{"compound": "cubic caesium cadmium chloride", "system": "ε_biax = +3% in the (001) plane", "method": "DFT-PBEsol", "volume [Å³ per atom]": 29.5, "experimental value": "unstrained CsCdCl3 (Pm-3m): volume = 28.12 Å³/atom (diffraction)"}
{"compound": "F2HLi", "space_group": "R-3m, no. 166", "system": "ε_biax = +2% in the (0001) plane", "method": "revPBE+D3(BJ)", "theoretical smallest direct gap [eV]": 8.387}
{"compound": "BaAl2SnO6", "space_group": "R32", "method": "SevenNet-0+D3(BJ) (machine-learned potential)", "remark": "without LO-TO splitting", "top optical phonon [cm⁻¹]": 745}
{"compound": "titanium trialuminide", "space_group": "C2/m, no. 12", "method": "DFT-PBEsol", "volume [Å³ per atom]": 16.2}
{"compound": "GaIn2Sb3", "space_group": "Imm2, no. 44", "method": "MACE-MPA-0 (machine-learned potential)", "volume [Å³ per atom]": 33.9}
{"compound": "CaMgSeTe", "space_group": "R3m, no. 160", "method": "DFT-PBE", "bulk modulus [GPa]": 47}
{"compound": "Ag3Cu3Al2", "space_group": "R-3m", "method": "PET-OMat-S (machine-learned potential)", "lowest optical phonon at the zone centre (negative if imaginary) [cm⁻¹]": 43.74}
{"compound": "Cd2Cl3Hg2I5", "space_group": "Pmm2, no. 25", "method": "PBE+D3(BJ)", "volume [Å³ per atom]": 35.3}
{"compound": "zirconium oxide", "space_group": "Pbcn, no. 60", "method": "DFT-r2SCAN", "volume [Å³ per atom]": 12.5, "experimental value": "ZrO2 (P21/c): volume = 11.74 Å³/atom (diffraction)"}
{"compound": "In2GaAlP4", "space_group": "Pmm2", "method": "PET-MAD-S 1.6+D3(BJ) (machine-learned potential)", "bulk modulus [GPa]": 74}
{"compound": "CsCl-type LiAu", "space_group": "Pm-3m", "system": "+4.5% shear strain between [001] and [110]", "method": "DFT-PBE", "remark": "doubtful", "mean Fermi velocity [10⁵ m/s]": 8.853}
{"compound": "silver(I) telluride", "space_group": "F-43m, no. 216", "system": "at 0.5 gigapascals", "method": "PBE+D3(BJ)", "remark": "doubtful: the average over energy may be far from the value at the Fermi level itself, and can even change the other way", "density of states within about 0.2 eV of the Fermi level [states/eV per atom]": 0.112}
{"compound": "Cu3SeTe2", "space_group": "P-6m2, no. 187", "method": "DFT-PBE", "volume [Å³ per atom]": 24.7}
{"compound": "GaB3As2Sb2", "space_group": "P3m1", "system": "-0.8% uniaxial strain along [0001]", "method": "DFT-PBE", "density of states within about 0.2 eV of the Fermi level [states/eV per atom]": 0.046}
{"compound": "Ga2InO6Sc", "space_group": "R3, no. 146", "system": "in the ScAl2InO6 lattice", "method": "DFT-PBE", "theoretical band gap [eV]": 3.41}
{"compound": "GaInO3", "space_group": "R32, no. 155", "method": "DFT-PBE", "remark": "doubtful", "hole mass (harmonic mean over directions) [m_e]": 2.111}